Calculated properties

- YPtSb (space group F-43m): RPBE cell parameter a 6.669 Å [experiment: a = 6.532 Å (powder)]
- BiErO<sub>9</sub>W<sub>2</sub> (space group Pnma, #62): B3LYP atomic volume 14.0 Å^3/atom [experiment: volume 13.79 Å³/atom (293 K, diffraction)]
- AsClHg<sub>3</sub>S<sub>4</sub> (space group P6<sub>3</sub>mc, #186): vdW-DF-cx E<sub>f</sub> -0.27 eV atom⁻¹
- CsCl-type BrCs: DFT-r2SCAN maximum phonon frequency at Γ with the non-analytical term correction 109 cm^-1, LO phonon frequency at Γ 109 cm^-1 [experiment: zone-centre LO phonon 112 cm⁻¹ (infrared reflectivity oscillator fit)]
- CrK<sub>2</sub>O<sub>4</sub> (space group Pnma, #62): DFT-HSE06 maximum phonon frequency at Γ with the non-analytical term correction 1020 cm^-1
- LiV3O8 (space group P21/m): PBE0 (remark: the highest of several in any direction) LO phonon frequency at Γ 1119 cm^-1
- B<sub>12</sub>Zr (space group Fm-3m, #225): vdW-DF2 stiffness matrix element C33 423 GPa, stiffness matrix element C44 242 GPa, stiffness matrix element C66 242 GPa [experiment: C44 265 GPa (low-temperature measurement)]
- α-F<sub>2</sub>HK: optB88-vdW E<sub>f</sub> -2.41 eV atom⁻¹ [experiment: formation enthalpy -920.1 kJ/mol (tetragonal, 298 K)]
- full-Heusler Co<sub>2</sub>GaTi: rev-vdW-DF2 atomic volume 12.2 Å^3/atom [experiment: volume 12.50 Å³/atom (diffraction)]
- rocksalt CsF: optB88-vdW stiffness matrix element C33 55.4 GPa, stiffness matrix element C44 6.9 GPa, stiffness matrix element C66 6.9 GPa [experiment: C44 7.03 GPa (NaCl structure, single crystal, 298 K, adiabatic, ultrasonic)]
- AlNbO<sub>6</sub>Sr<sub>2</sub> (space group Fm-3m, #225): BLYP (remark: of the electrons alone, at long wavelengths) RI 2.12, birefringence 0.000
- K2EuGeSe5 (space group P21/c): PBE0 cell parameter a 11.863 Å, lattice parameter b 10.115 Å, c lattice constant 8.990 Å, lattice parameter β 91.13 deg
- cubic vacancy-ordered double perovskite I<sub>6</sub>Rb<sub>2</sub>Te, r2SCAN+rVV10 optimized structure: CAM-B3LYP computed lowest direct bandgap 4.26 eV
- orthorhombic Sb2Se3 (space group Pnma): PET-OMat, harmonic, on a structure that the potential relaxed and DFT didn't (remark: without LO-TO splitting) highest-frequency Γ mode without LO–TO splitting 222 cm^-1 [experiment: highest zone-centre phonon 213 cm⁻¹ (at 300 K, by Raman spectroscopy, on a single crystal)]
- Cu3CdTi4O12 (space group Im-3): DFT-PBEsol cell parameter a 7.363 Å [experiment: a = 7.384 Å (ceramic)]
- Cs2Ba3(P2O7)2 (space group P212121): rev-vdW-DF2 cell parameter a 9.011 Å, lattice parameter b 9.589 Å, c lattice constant 18.771 Å [experiment: a = 9.017, b = 9.606, c = 18.689 Å (296 K, diffraction, on the paper's own axes)]